compound  symmetry  system  theory  remark  calculated band gap [eV]  expt.
SrLa$_2$SnO$_6$  R$\bar{3}$  -  hybrid DFT (HSE06)  -  5.37  -
AgAlO$_2$  P6$_3$/mmc  -  DFT (PBEsol)  doubtful: the k-points may have missed a band edge, or a crossing of bands  1.53  AgAlO2 (Pna21): optical gap 2.95 eV (at an unstated temperature, on a powder)
Hf$_4$PbGe  I422  -  hybrid DFT (HSE06)  -  0.00  -
MgGa2GeN4  I-42m  -1.5% uniaxial strain along [001]  GLLB-SC  -  3.66  -
BeZnS$_2$  P$\bar{4}$m2  at 6 GPa  SCAN  -  3.36  -
BaCuGaSn$_2$  I4mm  on the lattice of BaPtGaSn2  r²SCAN+SOC  -  0.00  -
CsCl-type YRh  -  -  DFT (PBEsol)  -  0.00  -
GeSb2S4  R-3m  -3% biaxial strain in the (0001) plane, other dimensions held  r²SCAN+rVV10  -  0.41  -
anatase HfO$_2$  -  at 6 GPa  r²SCAN-L  -  4.72  HfO2 (phase not stated) at ambient pressure: band gap 5.55 eV
ZnSiN2  I-42d  +1% biaxial strain in the (001) plane, other dimensions held  GLLB-SC  -  4.86  -
wurtzite ZnS  P63mc  +2% biaxial strain in the (10-10) plane, other dimensions held  hybrid DFT (HSE06)  -  3.19  unstrained ZnS (2H, P63mc): band gap 3.91 eV (2 K, gap at Gamma)
ZrNbZn$_6$  P4/mmm  -  DFT (PBEsol)  -  0.00  -
CuNbO$_3$  C2/m  +2.4% biaxial strain in the (001) plane  HLE17  -  1.14  unstrained CuNbO3 (C2/m): optical gap 2.0 eV (at an unstated temperature)
AsF$_3$  Ama2  -  B3PW91  -  7.23  -
InAl$_3$P$_3$As  Pmm2  +1.5% biaxial strain in the (001) plane, other dimensions held  DFT (LDA)  -  1.42  -
SrAs$_3$  C2/m  -  r²SCAN+SOC  -  0.53  -
Sc$_3$GeO  Pm$\bar{3}$m  on the lattice of Sc3SnO  hybrid DFT (HSE06)  -  0.00  -
Be$_4$CdTe$_5$  I$\bar{4}$m2  +0.8% uniaxial strain along [001]  hybrid DFT (HSE06)  doubtful: the k-points may have missed a band edge, or a crossing of bands  2.51  -
AgAu$_3$TeSe  Cm  -  M06-SX  -  0.52  -
PdS$_2$Cl$_6$  P$\bar{1}$  -  HSE06+D3  -  3.08  -
GaAlAsSb  P3m1  at 8 GPa  DFT (r2SCAN)  -  0.77  -
Ta$_3$Sb  Pm$\bar{3}$m  -  DFT (PBEsol)  -  0.00  Ta3Sb (Pm-3n): band gap 0 eV (a metal, no gap)
ordered Mg$_{0.5}$Cd$_{0.5}$S  R3m  at 6 GPa  hybrid DFT (HSE06)  -  3.22  -
Al$_5$P$_3$BiSb  R3m  +5.4% shear strain between [1-100] and [0001]  HISS  doubtful  0.37  -
Zn2STe  P3m1  +2.4% biaxial strain in the (11-20) plane  HISS  -  1.25  unstrained ZnS0.5Te0.5 (alloy): band gap 2.36 eV
Ga$_3$SbNAs$_3$  Pmm2  on the lattice of Ga3AlNAs3  DFT (PBEsol)  -  0.00  -
InAl2As3  Imm2  -3.6% biaxial strain in the (001) plane, other dimensions held  hybrid DFT (HSE06)  -  1.82  -
Ca$_2$IrCuC  P4/mmm  -  HSEsol  -  0.00  -
RbYTe$_2$  P6$_3$/mmc  -  rMGGAC  -  2.10  -
Ga$_2$InB$_2$P$_5$  Cm  -  DFT (LDA)  doubtful: the gap is so narrow that the bands may be crossed or inverted  0.02  -
RbAgBr2  P4/nmm  -  DD-r²SCANH  -  4.43  -
In3AlN4  Cm  -  DFT (LDA)  -  0.27  -